DFT results

compound, space group, measured, method, result
Na4LiBi, R3m, -, r2SCAN+rVV10, ΔE_f -0.28 eV per atom
Y4Cu5Ge3, P-6m2, -, r²SCAN, mass per unit volume 6.51 g/cm3; decomposition energy (negative if stable) 20 meV/atom; cohesion energy 4.59 eV per atom; density of states at the Fermi energy 0.55 per eV per atom
SrBiO2Br, Cmcm, volume 20.88 Å³/atom (diffraction), vdW-DF3-opt2, mean atomic volume 20.9 Å^3/atom
ZrPb8S, P3m1, -, r²SCAN, mass per unit volume 10.28 g/cm3; decomposition energy (negative if stable) 60 meV/atom; cohesion energy 3.43 eV per atom; density of states at the Fermi energy 0.51 per eV per atom
Ba2NiTcO6, Fm-3m, -, r2SCAN+U, maximum local magnetic moment 1.73 Bohr magnetons; magnetisation μ_0M 0.27 T; spin polarization ratio at the Fermi energy (absolute value) 100 %; min(E_non-FM) − E_FM 12.7 meV per magnetic atom
CaYSc2O5, Cmcm, -, GGA-PBE, ΔE_f -3.21 eV per atom
iron(II) tantalate, P4_2/mnm, -, PBEsol+DMFT at 600 K, magnetic-ion contribution to the states at the poorer edge of that gap 4 %
RbLaO2, R-3m, volume 19.82 Å³/atom (diffraction), the RPA on the volume (on PBEsol's orbitals), V_0 (RPA) 19.66 Å^3/atom
RbBS3, P2_1/c, -, DD-RSH-CAM with spin-orbit coupling, "theoretical bandgap difference (lowest direct − fundamental, DD-RSH-CAM) 0.09 eV"
Ti2Ta3WOs4, R-3m, -, GGA-PBE, mean atomic volume 15.8 Å^3/atom
Ba2TeF2, I4/mmm, -, r2SCANh, theoretical minimum direct energy gap 3.26 eV; mass per unit volume 5.45 g/cm3; decomposition energy (negative if stable) -4 meV/atom
V5Re2B8, Immm, -, GGA-PBE, mass per unit volume 8.69 g/cm3; decomposition energy (negative if stable) 39 meV/atom; cohesion energy 6.84 eV per atom